Computed values

According to PET-OMat-S+D3(BJ) (machine-learned potential), Al3InP2AsSb (space group Pm) has an atomic volume of 24.2 Å^3/atom. At the PBE+D3 level, rutile SnO2 shows an atomic volume of 12.6 Å^3/atom. Experiment gives it a volume of 11.97 Å³/atom (diffraction). According to GGA-PBEsol, SrSi2 (space group R-3m) has an atomic volume of 24.4 Å^3/atom. When SrSi2 (P4132) is measured, the volume is 23.26 Å³/atom (diffraction). At the r²SCAN level, Bi2O2Te (space group I4/mmm) shows an atomic volume of 20.3 Å^3/atom. At the PET-OMat-S (machine-learned potential) level, CuO (space group P42/mmc) shows an atomic volume of 11.1 Å^3/atom. In the lab, CuO (C2/c) shows a volume of 10.11 Å³/atom (diffraction). According to PET-MAD-S 1.6 (machine-learned potential), WMoGe2Si2 (space group Amm2) has an atomic volume of 14.1 Å^3/atom. According to DFT-LDA, Bi2GaSbTe6 (space group Cm) has an atomic volume of 32.2 Å^3/atom. At the SevenNet-0 (machine-learned potential) level, ReSTe (space group F-43m) shows an atomic volume of 22.8 Å^3/atom. Measurements on it find a volume of 21.19 Å³/atom (diffraction). According to SevenNet-l3i5 (machine-learned potential), PdSe2 (space group Pa-3) has an atomic volume of 20.5 Å^3/atom. In experiments on PdSe2 (Pbca), the volume is 21.20 Å³/atom (diffraction). According to GGA-PBEsol, Y3Ni2PdAl3 (space group P-6) has an atomic volume of 18.2 Å^3/atom. At the GGA-PBEsol level, tetragonal GeS2 (space group I-42d) shows an atomic volume of 23.4 Å^3/atom. When it is measured, the volume is 22.88 Å³/atom (diffraction). At the GGA-PBEsol level, Sr2ScTaO6 (space group P4/mmm) shows an atomic volume of 13.2 Å^3/atom.